Simulation summary

Formula; Space group; System; Method; Remark; Highest zone-center phonon [cm⁻¹]; experimental value
L12 Au3Ni; -; -; HSE12s; without LO-TO splitting; 167; -
PdNa2O2; Cmc21; -; PBEsol; without LO-TO splitting; 533; -
ordered HgGe0.5Si0.5As2; I-4; +2% [001] uniaxial strain; r²SCAN; without LO-TO splitting; 362; -
alpha-cristobalite SiO2; P43212; -; PET-OMAD-S (machine-learned potential); without LO-TO splitting; 1166; highest zone-centre phonon = 1196 cm⁻¹ (powder, infrared spectroscopy)
ordered CaAl0.5Ga0.5TaO5; C2; -; r²SCAN; without LO-TO splitting; 928; -
SrNaP; P-62m; -; PBEsol; without LO-TO splitting; 246; -
Nb; Fddd; -0.75% biaxial strain in the (010) plane; GFN1-xTB (tight binding); "doubtful: it relaxed to a cell whose proportions differ from the given one's by over 8%; without LO-TO splitting"; 136; -
HgSn2Pb2S5; Cm; -; r²SCAN; without LO-TO splitting; 330; -